First-principles data

cubic LiMgN (F$\bar{4}$3m, cubic) by PET-OMat-S (machine-learned potential) => volume 10.5 Å³/atom
ScInGa2N4 (P3m1) by PET-OMat-S (machine-learned potential) => volume 13.6 Å³/atom
GaN, -1.2% uniaxial strain along [11-20] by r²SCAN => volume 11.4 Å³/atom; vs experiment: unstrained GaN (P63mc): volume 11.52 Å³/atom (diffraction)
tetragonal La$_{2}$MgZnN (P4/mmm, tetragonal), at 1.5 GPa by rMS-RPBEl => volume 22.4 Å³/atom
orthorhombic PtRh (Pmmn, orthorhombic) by r²SCAN => volume 14.6 Å³/atom
cubic HfNH (F$\bar{4}$3m, cubic) by B1WC => volume 9.9 Å³/atom
tetragonal ordered Zn$_{0.4}$Mg$_{0.6}$Te (I$\bar{4}$m2, tetragonal) by r²SCAN => volume 31.7 Å³/atom
orthorhombic Rb$_{2}$TlNO$_{4}$ (Imm2, orthorhombic) by r²SCAN => volume 17.6 Å³/atom
tetragonal B$_{4}$AsBi$_{3}$ (I$\bar{4}$2m, tetragonal) by DFT-LDA => volume 17.9 Å³/atom
rhombohedral Mg$_{2}$CdZnO$_{4}$ (R$\bar{3}$m, rhombohedral), at 5 GPa by PET-OMat-S (machine-learned potential) => volume 10.4 Å³/atom
orthorhombic CaHfNb$_{2}$B$_{8}$ (Immm, orthorhombic) by r2SCAN+SOC => volume 9.9 Å³/atom
triclinic As$_{4}$TeSe$_{3}$Cl$_{4}$ (P1, triclinic) by rVV10 => volume 26.2 Å³/atom
Nb3MoS8 (R3m), +3% biaxial strain in the (0001) plane by GFN1-xTB (tight binding) => volume 17.0 Å³/atom
monoclinic SiGeS$_{2}$Se$_{2}$ (P2$_{1}$, monoclinic) by PET-OMAD-S+D3(BJ) (machine-learned potential) => volume 22.9 Å³/atom
tetragonal La$_{2}$AuCu (P4/mmm, tetragonal) by r2SCAN+SOC => volume 25.5 Å³/atom
CsAlTe2 (C2/c) by HSE12s => volume 42.6 Å³/atom